{"formula": "CuGeF6", "sg": "P-1, No. 2", "xc": "DFT-PBEsol", "remark": "without LO-TO splitting", "highest phonon wavenumber at q = 0 (without LO–TO splitting) [cm⁻¹]": 638}
{"formula": "Hg3Zn4Se7", "sg": "R3", "case": "on the lattice of Cd3Zn4Se7", "xc": "DD-PBE0", "calculated minimum direct energy gap [eV]": 0.916}
{"formula": "indium vanadate", "sg": "F-43m, No. 216", "xc": "r²SCANh", "V/N [Å3/atom]": 26.2, "experimental value": "InVO4 (Cmcm): volume 13.53 Å³/atom (diffraction)"}
{"formula": "ZrBi2ZnO6", "sg": "R3, No. 146", "xc": "GW (G0W0@PBEsol)", "calculated minimum direct energy gap [eV]": 4.208}